First-principles data

Task: estimate the DFT (PBE) result for monoclinic Mg5ZnO6 (C2/m, No. 12) (under biaxial strain of +1.5% in the (010) plane, other dimensions fixed).
Answer: CBM effective mass 0.31 m_e

Task: estimate the MS2 result for zinc-blende HfC (P = 4 GPa).
Answer: V/N 15 A^3/atom

Task: estimate the LDA+U result for cubic Cs2NaFeF6 (Fm-3m, No. 225) (remark: doubtful).
Answer: CBM effective mass 8.25 m_e

Task: estimate the DFT (PBEsol) result for trigonal Ga2AlN3 (P3m1, No. 156) (uniaxially strained by +2.4% along [0001]).
Answer: lowest ω_opt(Γ) (< 0 if imaginary) 120.9 cm^-1, mean high-frequency relative permittivity 5.489, long-wavelength index of refraction (isotropic average) 2.343 and extraordinary minus ordinary refractive index 0.030

Q: What does DFT-LDA give for γ′-Ni3Al (Pm-3m, No. 221)?
A: The magnetization M is 0.1 Bohr magnetons per atom.
In experiments on it, the saturation moment per atom is 0.0575 μB (L12).

Q: What does revPBE give for GaAs (remark: without LO-TO splitting)?
A: The maximum zone-center phonon frequency (no LO-TO splitting) is 251 cm^-1.
In the lab, GaAs (F-43m) shows a highest zone-centre phonon of 267.5 cm⁻¹ (zone-centre TO phonon).

Task: estimate the rev-vdW-DF2 result for NbNi4Sn (F-43m) (remark: doubtful: it includes the strain energy of another functional's geometry).
Answer: ΔHf -0.2 eV/atom

Q: What does DFT-LDA give for CsCl-type ScCu?
A: The V/N is 16 A^3/atom.
As measured, it has a volume of 17.26 Å³/atom (diffraction).

Q: What does DFT (r2SCAN) give for Na2V2O5F2 (C2/c)?
A: The maximum local spin moment is 0.000 Bohr magnetons.

Task: estimate the DFT (r2SCAN) result for trigonal ZrWMo4N6 (P3m1, No. 156) (uniaxially strained by -1.5% along [1-100]).
Answer: strain averaged over the two transverse directions 0.368 %

Q: What does DFT (PBE) give for monoclinic BaLuAl4Ge4 (P2/m, No. 10)?
A: The V/N is 23 A^3/atom.

Task: estimate the DFT (PBE) result for sperrylite (PtAs2).
Answer: ρ_calc 10.30 g/cm^3, average nearest-neighbour interatomic distance 2.477 Å, unit-cell edge length a 6.059 Å and mean distance d_avg of the 4 nearest atoms from the As site 2.509 Å
As measured, PtAs2 (Pa-3) has a density of 10.6 g/cm³ (sperrylite, natural mineral) and a = 5.94 Å (sperrylite, pyrite type, X-ray diffraction).

Q: What does DFT (PBE) give for hcp Pd (P63/mmc) (remark: without LO-TO splitting)?
A: The maximum zone-center phonon frequency (no LO-TO splitting) is 205 cm^-1.

Q: What does PW91 give for a 2D sheet of VOCl?
A: The electronic density of states near the Fermi level (within about 0.2 eV) is 0.814 states/eV per atom, the spin polarization near the Fermi level is 99.91 % and the maximum local spin moment is 1.834 Bohr magnetons.

Q: What does PBE+D3(BJ) give for monoclinic ZrSSe (C2/m, No. 12) (uniaxially strained by +0.75% along [010])?
A: The ΔE vs. the undeformed cell is 0.467 meV per atom and the stress along the uniaxial loading direction (positive for tension) is 0.856 GPa.

Q: What does rigid-ion Morse (force field) give for tetragonal Ba2SrTi3O9 (P4/mmm, No. 123) (uniaxially strained by -3% along [100])?
A: The V/N is 12 A^3/atom.

Task: estimate the DFT (r2SCAN) result for monoclinic Mn2PI (Cm, No. 8) (remark: doubtful).
Answer: CBM effective mass 0.82 m_e

Task: estimate the DFT-LDA result for trigonal EuMg2Bi2 (P-3m1, No. 164) (under biaxial strain of +2.4% in the (0001) plane, other dimensions fixed).
Answer: electronic density of states near the Fermi level (within about 0.2 eV) 0.834 states/eV per atom, spin polarization near the Fermi level 97.19 % and maximum local spin moment 6.831 Bohr magnetons

Task: estimate the GFN1-xTB (tight binding) result for monoclinic W2Mo2S7Se (Pm, No. 6) (uniaxially strained by -3% along [010]).
Answer: calculated direct gap Eg,dir 1.614 eV

Task: estimate the EAM (force field) result for tetragonal PdAu (I4/mmm, No. 139).
Answer: energy difference ΔE with respect to the P4/nmm ordered configuration -9.439 meV per atom

Q: What does DFT (PBE) give for a 2D sheet of In4TeSeS2 (+2% in-plane uniaxial strain perpendicular to the shortest lattice vector) (remark: doubtful)?
A: The CBM depth below vacuum is 4.7 eV.

Q: What does MACE-MPA-0+D3(BJ) (machine-learned potential) give for In3GaSe2S2 (R3m)?
A: The elastic modulus C44 is 13.16 GPa and the VRH Poisson's ratio is 0.254.

Task: estimate the rigid-ion Morse (force field) result for monoclinic GeSiO4 (P21/c, No. 14) ((010) plane strained biaxially by +2.4%).
Answer: V/N 9 A^3/atom

Task: estimate the DFT (PBE) result for a 2D sheet of Hf3TiSe8 (ΔL/L0 = +1% along the in-plane direction orthogonal to a shortest lattice vector, other dimensions clamped).
Answer: valence band maximum below the vacuum level 5.5 eV

Q: What does DFT (PBEsol) give for Al3NAs2 (Imm2)?
A: The electronic density of states near the Fermi level (within about 0.2 eV) is 0.041 states/eV per atom.

Q: What does DFT (PBE) give for monoclinic La4AgGaO8 (C2/m, No. 12)?
A: The CBM effective mass is 0.54 m_e.

Q: What does DFT (PBEsol) give for hexagonal Ba3S2Se (P-6m2, No. 187)?
A: The lowest ω_opt(Γ) (< 0 if imaginary) is 53.16 cm^-1, the mean high-frequency relative permittivity is 5.208, the long-wavelength index of refraction (isotropic average) is 2.282 and the extraordinary minus ordinary refractive index is 0.071.

Q: What does MACE-MPA-0 (machine-learned potential) give for tetragonal Be3ZnO4 (I-42m, No. 121)?
A: The Voigt–Reuss–Hill shear modulus is 101.8 GPa, the polycrystalline Young's modulus (Hill) is 257.1 GPa, the elastic modulus C11 is 275.9 GPa, the elastic modulus C12 is 140.0 GPa, the elastic modulus C13 is 139.6 GPa and the elastic modulus C33 is 236.2 GPa.

Task: estimate the vdW-DF-C09 result for Hf3TiAl2C2 (P3m1) (-1.5% biaxial strain in the (10-10) plane).
Answer: electronic density of states near the Fermi level (within about 0.2 eV) 0.321 states/eV per atom

Q: What does PET-OMAD-S (machine-learned potential) give for monoclinic ZrTi3Si4 (Pm, No. 6)?
A: The lowest ω_opt(Γ) (< 0 if imaginary) is 160.9 cm^-1.

Q: What does rev-vdW-DF2 give for monoclinic Ge8S2Se5Te (Pm, No. 6)?
A: The smallest first-neighbour distance of tellurium is 2.756 Å and the longest center-to-vertex distance in the Te coordination polyhedron is 2.789 Å.

Q: What does SevenNet-l3i5 (machine-learned potential) give for 15R-ZnS?
A: The ΔHf is -0.8 eV/atom.
In the lab, ZnS (phase not stated) shows a formation enthalpy of -1.07 eV/atom (298 K).